Computed values

## Pd₁₀ZnIn [C2/m]
r2SCAN+SOC results
average DOS within approximately ±0.4 eV of the Fermi level: 0.988 states/eV per atom

## chalcopyrite-type CuPN₂
DFT-PBEsol results
mean atomic volume: 9.5 A^3/atom

## body-centered cubic V, -1.5% uniaxial strain along [111]
TASK results
avg. Fermi velocity v_F: 4.338 10⁵ m/s
orientationally averaged unscreened plasma frequency: 8.384 eV
in-plane Drude plasma frequency: 8.386 eV
unscreened plasma frequency along c: 8.379 eV
ρ_0λ averaged over transport directions: 3.533 10⁻¹⁶ Ω m²
in-plane ρ_0 × λ (⊥ c): 3.503 10⁻¹⁶ Ω m²
lab value: unstrained V (Im-3m): plasma energy 5.29 eV (from infrared Drude fit, optical), plasma energy 4.9 eV (295 K, Drude fit), plasma energy 5.2 eV

## KNaBa2Br6 [R3], +0.75% biaxial strain in the (0001) plane
DFT-r2SCAN results
lattice constant a: 8.115 angstrom
c: 20.88 angstrom
density: 3.415 g/cm^3
nearest-neighbor distance averaged over all atoms: 3.087 angstrom
shortest Ba–neighbor distance in the first coordination shell: 3.198 angstrom
distance from Ba to its farthest first-shell neighbor: 3.274 angstrom

## HfNbW₂C₄ [Cmmm]
optB88-vdW results
average DOS within approximately ±0.2 eV of the Fermi level: 0.360 states/eV per atom

## PbSnSeTe [R3m]
DFT-PBEsol results
E_form: -0.41 eV per atom

## In₄S₄TeSe [C2/m]
DFT-PBEsol results
shear modulus (VRH average): 22.57 GPa
VRH Young's modulus: 58.42 GPa
Poisson's ratio (Hill): 0.294
polycrystalline P-wave velocity: 3.880 km s⁻¹
shear sound speed (polycrystalline): 2.096 km s⁻¹
Debye temperature derived from elastic moduli: 236.1 K

## V₂Mn [I4/mmm]
r2SCAN+rVV10 results
mean atomic volume: 12.0 A^3/atom

## Ag₂MgSnCl₆ [R3]
DFT-r2SCAN results
mean atomic volume: 24.6 A^3/atom

## Hf₃SnO₈ [P4̄3m], on the lattice of Hf3GeO8
DFT-r2SCAN results
computed E_g^dir: 4.926 eV

## Ga₃AlPAs₃ [P3m1]
DFT-r2SCAN results
mean atomic volume: 22.1 A^3/atom

## SrIn₂S₄ [I422]
r2SCAN+D3(BJ)-ATM results
computed E_gap: 2.76 eV

## YScCuAg [F4̄3m]
rSCAN results
E_form: -0.26 eV per atom

## AgInSiS4 [I-4], on the lattice of AgInSiSe4
DD-r2SCANH results
computed E_gap: 3.17 eV

## 3R-CuScO₂
DFT-r2SCAN results
mean atomic volume: 12.8 A^3/atom
lab value: volume 12.75 Å³/atom (diffraction)

## SnSe [P63mc], on the lattice of GeSe
HSE12 results
computed E_gap: 0.00 eV
lab value: unstrained SnSe (orthorhombic GeS type, Pnma): band gap 0.9 eV

## Pd₂AgZn [P4/mmm]
r2SCAN+D3(BJ)-ATM results
mean atomic volume: 14.8 A^3/atom

## CoPtSi₄ [P4/mmm], at 3 GPa
HISS+SOC results
computed E_gap: 0.00 eV

## Ca3Ag2Ga [Cmmm]
DFT-PBEsol results
mean atomic volume: 23.9 A^3/atom

## Li₂Ba₂ZrS₅ [C2/m], +1% biaxial strain in the (001) plane
DFT-r2SCAN results
distance from Zr to its farthest first-shell neighbor: 2.677 angstrom
strain component in the direction normal to (001): -0.929 %

## Cd5ZnSSe5 [R3], +1% biaxial strain in the (0001) plane, other dimensions held
HSE12s results
computed E_g^dir: 1.819 eV
total energy per atom referenced to zero strain: 2.084 meV per atom
direction-averaged in-plane stress σ_ip (positive for tension): 1.205 GPa

## La₂NiZn [Fm3̄m]
DFT-r2SCAN results
density: 6.860 g/cm^3
nearest-neighbor distance averaged over all atoms: 3.161 angstrom
lattice constant a: 7.301 angstrom
⟨d⟩ from the La site to its 8 NNs: 3.161 angstrom

## SrAs2 [P21/m]
DFT (LDA) results
computed E_gap: 0.00 eV

## CaY2SnO6 [R3], +4.5% biaxial strain in the (10-10) plane
r2SCAN+rVV10 results
mean atomic volume: 14.5 A^3/atom